First-principles data

LAK run on AsGaIn₄Sb₄ [R3̄m], at 0.5 GPa finished: density of states N(E) averaged over approximately EF ± 0.2 eV = 0.572 states/eV per atom
LDA (VWN) run on CuO₄Sn₃ [P4mm] finished: density of states N(E) averaged over approximately EF ± 0.2 eV = 0.215 states/eV per atom
GFN1-xTB (tight binding) run on GeSi7 [R3m] finished: harmonic mean of the directional hole effective masses = 0.287 mₑ
CHGNet 0.3.0 (machine-learned potential) run on Al₂CoIr [P4/mmm], +2.4% uniaxial strain along [001] finished: total energy per atom referenced to zero strain = 1.139 meV/atom, σ_uniaxial (tensile > 0) = 1.540 GPa
SCAN run on CdNi₂Ru [Fm3̄m] finished: net magnetization = 0.72 μ_B/atom
GW (G0W0 from LDA) run on ordered GaP₀.₅As₀.₅ [P3m1], on the lattice of Al2PAs finished: theoretical VBM–CBM gap = 1.18 eV [lab value: unstrained GaP0.5As0.5 (alloy, F-43m): band gap = 2.0 eV (300 K)]
PBE run on GeHfSi₃Ti [C2], -2.4% biaxial strain in the (010) plane finished: volume per atom = 15.1 Å³/atom
PET-OMat-S (machine-learned potential) run on CuPt-ordered In₀.₅Ga₀.₅Sb, -2.4% biaxial strain in the (0001) plane finished: lowest ω_opt(Γ) (< 0 if imaginary) = 32.89 cm^-1
PBEsol run on VFe [Cmmm] finished: mass density = 7.635 g/cc, ⟨dNN⟩ = 2.462 angstrom, cell parameter a = 2.928 angstrom, cell parameter along the b axis = 4.006 angstrom, lattice constant c = 3.960 angstrom, ⟨dNN⟩ (V site, 14-fold coordination) = 2.635 angstrom
MACE-MPA-0 (machine-learned potential) run on CuScSi2O6 [C2/c] finished: bulk modulus B0 = 39 GPa
SCAN run on γ-O₈P₂Zn₃ finished: theoretical Eg^dir = 4.257 eV
PBE run on K₂PPb₂Sb [P3m1] finished: volume per atom = 36.1 Å³/atom